haydeeite (Cu3MgO6H6Cl2) by PBE (remark: in its own antiferromagnetic order) -> magnetic moment 0.00 Bohr magnetons per atom
La3S4 in I-43d by PBEsol -> atomic volume 22.8 Å³/atom [expt.: volume = 23.52 Å³/atom (diffraction)]
chalcopyrite SnCdAs2 by vdW-DF3-opt2 -> longitudinal acoustic velocity (v_L) 3.83 km/s, shear-wave speed 2.03 km/s, Debye temp. 218 K [expt.: transverse speed of sound = 2.06 km/s, Debye temperature = 234.4 K (T -> 0 K)]
half-Heusler CoTiSb by HSEsol -> μ_spin(Ti) 0.00 μ_B, μ_spin(Co) 0.00 μ_B
hexagonal In2EuAs2 in P6_3/mmc, No. 194 by PBEsol -> cell parameter a 4.210 Å, lattice constant c 17.504 Å [expt.: a = 4.205, c = 17.887 Å (hexagonal)]
rutile GeO2 by BLYP -> polycrystalline shear modulus G 116 GPa, E (polycrystalline average) 286 GPa, isotropic transverse contraction ratio 0.235, elastic stiffness constant C11 232 GPa, elastic stiffness constant C12 114 GPa, elastic stiffness constant C13 137 GPa [expt.: shear modulus = 150 GPa (tetragonal, isotropic average), Young's modulus = 378 GPa (tetragonal), Poisson's ratio = 0.256 (rutile, 293 K, Hill average of single-crystal elastic constants, ultrasonic pulse), C11 = 337.2 GPa (rutile structure, 298 K), C12 = 188.2 GPa (rutile structure, 298 K), C13 = 187.4 GPa (single crystal, ultrasonics)]
D019 InSc3 by HSE06 -> cell parameter a 6.400 Å, lattice constant c 5.237 Å [expt.: a = 6.42, c = 5.18 Å (X-ray diffraction)]
orthorhombic SbF3 in Ama2, No. 40 by r2SCAN -> atomic volume 16.4 Å³/atom [expt.: volume = 16.76 Å³/atom (diffraction)]
α-Sn2Pd by r2SCAN+D3 -> cell parameter a 6.495 Å, lattice constant c 24.401 Å [expt.: a = 6.49, c = 24.39 Å (low-temperature, tI48)]
pyrite-type OsS2, using the r²SCAN-relaxed structure by LC-ωPBE -> theoretical energy band gap 5.20 eV [expt.: optical gap = 2.0 eV (pyrite, polycrystal)]
B19 TiPd in Pmma by rVV10 -> magnetic moment 0.00 Bohr magnetons per atom
orthorhombic LaTe3 in Cmcm, No. 63 by BEEF-vdW -> cell parameter a 4.461 Å, unit-cell parameter b 27.208 Å, lattice constant c 4.461 Å [expt.: a = 4.392, b = 26.245, c = 4.417 Å (powder XRD, on the paper's own axes)]
α-Na3PS4 by vdW-DF-cx -> enthalpy of formation -0.94 eV atom⁻¹
spinel V2MnO4 by MS2 -> bulk modulus B 174 GPa
corundum-type Ta2Mg4O9 by r2SCAN+D4 -> theoretical energy band gap 4.86 eV
Re2P in Pnma by PBEsol, Reuss's bound at 300 K, on the crystal relaxed again in that -> bulk modulus B 312 GPa [expt.: bulk modulus = 304 GPa (powder)]